Simulation summary

* YGa2 (No. 191), under biaxial strain of -2.25% in the (11-20) plane: PBEsol (remark: doubtful: the average over energy may be far from the value at the Fermi level itself, and can even change the other way) near-Fermi-level density of states (DOS, window half-width ≈ 0.2 eV) 0.436 states/eV per atom
* niobium(III) nitride (No. 189): WC near-Fermi-level density of states (DOS, window half-width ≈ 0.2 eV) 0.144 states/eV per atom
* ordered W0.75Mo0.25 (No. 123): AM05 near-Fermi-level density of states (DOS, window half-width ≈ 0.2 eV) 0.517 states/eV per atom
* kotulskite (palladium monotelluride), under biaxial strain of +1.5% in the (0001) plane: RPBE+SOC near-Fermi-level density of states (DOS, window half-width ≈ 0.2 eV) 0.522 states/eV per atom, avg. Fermi velocity v_F 5.480 10⁵ m/s
* CsCl-type cobalt monoaluminide: LDA near-Fermi-level density of states (DOS, window half-width ≈ 0.2 eV) 0.383 states/eV per atom, avg. Fermi velocity v_F 3.066 10⁵ m/s, G_VRH 125.6 GPa, VRH Young's modulus 314.1 GPa, second-order elastic constant C11 325.9 GPa, second-order elastic constant C12 152.2 GPa [experiment: Young's modulus 294 GPa (B2)]
* LiAuSn (P63/mmc): PBEsol near-Fermi-level density of states (DOS, window half-width ≈ 0.2 eV) 0.269 states/eV per atom, G_VRH 17.02 GPa, VRH Young's modulus 47.28 GPa, second-order elastic constant C11 126.1 GPa, second-order elastic constant C12 86.49 GPa, second-order elastic constant C13 37.65 GPa
* Sc2Co (No. 140), in the Ta2Co lattice: r2SCAN near-Fermi-level density of states (DOS, window half-width ≈ 0.2 eV) 1.033 states/eV per atom, intraband plasma frequency ω_p (isotropic average) 3.510 eV, Drude plasma frequency for light polarized in the basal plane 3.852 eV, unscreened plasma frequency along c 2.698 eV, mean ρ_0 × λ over crystal directions 12.53 10⁻¹⁶ Ω m², product of resistivity and electron mean free path in the ab plane 10.68 10⁻¹⁶ Ω m²
* L12 Pt3Sn, under biaxial strain of +2% in the (001) plane: r2SCAN near-Fermi-level density of states (DOS, window half-width ≈ 0.2 eV) 0.254 states/eV per atom, avg. Fermi velocity v_F 3.608 10⁵ m/s, intraband plasma frequency ω_p (isotropic average) 2.452 eV, Drude plasma frequency for light polarized in the basal plane 2.367 eV, unscreened plasma frequency along c 2.614 eV, mean ρ_0 × λ over crystal directions 33.80 10⁻¹⁶ Ω m²
* tetragonal caesium superoxide, under biaxial strain of +1% in the (110) plane: r2SCAN+SOC near-Fermi-level density of states (DOS, window half-width ≈ 0.2 eV) 2.205 states/eV per atom, avg. Fermi velocity v_F 0.858 10⁵ m/s
* LiCu2Si (Fm-3m): r2SCAN near-Fermi-level density of states (DOS, window half-width ≈ 0.2 eV) 0.217 states/eV per atom, avg. Fermi velocity v_F 10.98 10⁵ m/s
* nickel disilicide (No. 225): LDA near-Fermi-level density of states (DOS, window half-width ≈ 0.2 eV) 0.289 states/eV per atom, avg. Fermi velocity v_F 6.725 10⁵ m/s
* Hg2Ge (No. 225): PBE near-Fermi-level density of states (DOS, window half-width ≈ 0.2 eV) 0.401 states/eV per atom, avg. Fermi velocity v_F 8.840 10⁵ m/s, G_VRH 3.84 GPa, VRH Young's modulus 11.17 GPa, second-order elastic constant C11 50.31 GPa, second-order elastic constant C12 36.53 GPa
* rock salt zirconium(III) nitride (No. 225), at 10 GPa: r2SCAN near-Fermi-level density of states (DOS, window half-width ≈ 0.2 eV) 0.311 states/eV per atom, avg. Fermi velocity v_F 10.80 10⁵ m/s, intraband plasma frequency ω_p (isotropic average) 9.158 eV, mean ρ_0 × λ over crystal directions 6.513 10⁻¹⁶ Ω m² [experiment: ZrN (Fm-3m): plasma energy 7.35 eV (film, 295 K, Drude-Lorentz fit to published optical spectra)]
* AlNi (No. 166), in the AlCu lattice: PBE near-Fermi-level density of states (DOS, window half-width ≈ 0.2 eV) 0.478 states/eV per atom, avg. Fermi velocity v_F 5.525 10⁵ m/s, max. atomic spin moment m_s 0.000 μB
* Cu (Fm-3m): r2SCAN near-Fermi-level density of states (DOS, window half-width ≈ 0.2 eV) 0.285 states/eV per atom, avg. Fermi velocity v_F 11.41 10⁵ m/s, intraband plasma frequency ω_p (isotropic average) 9.258 eV, mean ρ_0 × λ over crystal directions 6.577 10⁻¹⁶ Ω m² [experiment: plasma energy 9.3 eV (bulk, Drude parameter)]
* C15 ScAl2 (Fd-3m): MS2 near-Fermi-level density of states (DOS, window half-width ≈ 0.2 eV) 0.552 states/eV per atom
* hexagonal hafnium diboride: BLYP near-Fermi-level density of states (DOS, window half-width ≈ 0.2 eV) 0.104 states/eV per atom
* hcp Cd (P63/mmc): PBE (remark: doubtful) near-Fermi-level density of states (DOS, window half-width ≈ 0.2 eV) 0.224 states/eV per atom
* lutecium (No. 194): PBEsol near-Fermi-level density of states (DOS, window half-width ≈ 0.2 eV) 1.633 states/eV per atom, avg. Fermi velocity v_F 3.161 10⁵ m/s, G_VRH 35.48 GPa, VRH Young's modulus 86.40 GPa, second-order elastic constant C11 99.53 GPa, second-order elastic constant C12 30.14 GPa [experiment: shear modulus 27.1 GPa, Young's modulus 68.4 GPa (hcp), C11 86.23 GPa (single crystal, ultrasonic), C12 32 GPa (hcp, single crystal, 300 K, adiabatic)]
* NbVMo (I4mm): r2SCAN near-Fermi-level density of states (DOS, window half-width ≈ 0.2 eV) 0.978 states/eV per atom, avg. Fermi velocity v_F 4.399 10⁵ m/s, G_VRH 23.44 GPa, VRH Young's modulus 67.75 GPa, second-order elastic constant C11 327.0 GPa, second-order elastic constant C12 147.5 GPa [experiment: NbVMo (alloy, Im-3m): shear modulus 61.1 GPa (Hill average of constants from in-situ neutron diffraction), Young's modulus 167.9 GPa (Hill average of constants from in-situ neutron diffraction)]
* IrAl3 (No. 194): optB88-vdW near-Fermi-level density of states (DOS, window half-width ≈ 0.2 eV) 0.233 states/eV per atom
* bcc elemental rubidium, under biaxial strain of +0.8% in the (111) plane: r2SCAN near-Fermi-level density of states (DOS, window half-width ≈ 0.2 eV) 0.826 states/eV per atom, avg. Fermi velocity v_F 8.203 10⁵ m/s, intraband plasma frequency ω_p (isotropic average) 3.801 eV, Drude plasma frequency for light polarized in the basal plane 3.804 eV, unscreened plasma frequency along c 3.796 eV, mean ρ_0 × λ over crystal directions 26.73 10⁻¹⁶ Ω m² [experiment: unstrained Rb (Im-3m): plasma energy 3.65 eV (from optical plasma edge, core polarisation neglected)]
* NiAl2 (No. 164): PBEsol near-Fermi-level density of states (DOS, window half-width ≈ 0.2 eV) 0.382 states/eV per atom, avg. Fermi velocity v_F 6.331 10⁵ m/s, intraband plasma frequency ω_p (isotropic average) 6.277 eV, Drude plasma frequency for light polarized in the basal plane 6.221 eV, unscreened plasma frequency along c 6.388 eV, mean ρ_0 × λ over crystal directions 9.765 10⁻¹⁶ Ω m²
* AlB2-type ZrB2 (P6/mmm), -2.4% biaxial strain in the (11-20) plane: PBEsol near-Fermi-level density of states (DOS, window half-width ≈ 0.2 eV) 0.099 states/eV per atom, intraband plasma frequency ω_p (isotropic average) 4.516 eV, mean ρ_0 × λ over crystal directions 22.68 10⁻¹⁶ Ω m², strain energy per atom 23.62 meV/atom, average in-plane stress (σ_xx + σ_yy)/2 (tensile > 0) -16.46 GPa